Calculated properties

## α-aluminium oxide
rVV10 results
formation energy: -3.20 eV/atom
measured: formation enthalpy = -399.09 kcal/mol (corundum (α), 298 K)

## Ba<sub>4</sub>Ag<sub>3</sub>Ge<sub>20</sub> (space group Pm-3n)
B3LYP results
formation energy: -0.24 eV/atom

## CsSc(SeO3)2 (space group Pnma)
r²SCAN results
formation energy: -1.90 eV/atom

## MgAgAs-type hafnium nickel stannide
r²SCAN results
formation energy: -0.68 eV/atom

## Mn<sub>4</sub>Nb<sub>2</sub>O<sub>9</sub> (space group P-3c1)
revPBE results
formation energy: -1.90 eV/atom

## Cu12Sb4S13 (space group I-43m)
GGA-PBE results
formation energy: -0.23 eV/atom
measured: formation enthalpy = -929.8 kJ/mol (powder, 298 K, EMF with a Cu+ solid electrolyte)

## alpha-nitrate of potash
LDA results
formation energy: -1.34 eV/atom
measured: formation enthalpy = -494.5 kJ/mol, or -1.025 eV/atom (niter, 298 K)

## h-yttrium manganate (space group P6<sub>3</sub>cm)
HSEsol results
formation energy: -2.97 eV/atom

## FeSiO3 (space group Pbca)
r²SCANh results
formation energy: -2.44 eV/atom
measured: formation enthalpy = -1194.4 kJ/mol (ferrosilite, 298.15 K)

## hexagonal Laves phase CaMg<sub>2</sub>
GGA-PBEsol results
formation energy: -0.13 eV/atom
measured: formation enthalpy = -40.2 kJ/mol (Laves phase, 298 K, Sn solution calorimetry)

## half-Heusler MnIrSn
PBE0 results
formation energy: -0.36 eV/atom

## LiGaSe2 (space group Pna21)
vdW-DF3-opt2 results
formation energy: -0.89 eV/atom

## GaCl<sub>3</sub> (gallium chloride) (space group C2/m)
GGA-PBE results
formation energy: -1.16 eV/atom
measured: formation enthalpy = -525 kJ/mol (298 K, thermochemical tables)

## Pt<sub>2</sub>Al<sub>3</sub> (space group P-3m1)
r²SCAN results
formation energy: -1.09 eV/atom
measured: formation enthalpy = -475 kJ/mol (quoted from the de Boer and Pretorius compilations)

## SeO<sub>2</sub> (selenious anhydride) (space group P4<sub>2</sub>/mbc)
PET-MAD (a learned potential that was trained on r²SCAN), at its own relaxed structure and not DFT's results
formation energy: -0.70 eV/atom
measured: formation enthalpy = -229 kJ/mol (298 K)

## vacancy-ordered double perovskite Cs2TeBr6 (space group Fm-3m)
HSE results
formation energy: -1.17 eV/atom

## Tl<sub>3</sub>AsSe<sub>3</sub> (thallium arsenic selenide) (space group R3m)
HSEsol results
formation energy: -0.32 eV/atom

## PrPt (space group Pnma)
LDA results
formation energy: -1.06 eV/atom
measured: PrPt (Cmcm): formation enthalpy = -206.9 kJ/mol (298 K, high temperature calorimetry)

## pyrochlore silver metaantimonate
MS2 results
formation energy: -1.00 eV/atom

## hexagonal iron monogermanide
r²SCAN0 results
formation energy: 0.06 eV/atom

## CsSmCdSe3 (space group Cmcm)
vdW-DF-cx results
formation energy: -1.39 eV/atom

## OsTe<sub>2</sub> (osmium ditelluride) (space group Pa-3)
r²SCAN, corrected for spin-orbit coupling results
formation energy: -0.11 eV/atom

## K2CuIn3Se6 (space group C2/c)
vdW-DF2 results
formation energy: -0.79 eV/atom

## Ba<sub>2</sub>GdInTe<sub>5</sub> (space group Cmc2<sub>1</sub>)
revPBE results
formation energy: -1.33 eV/atom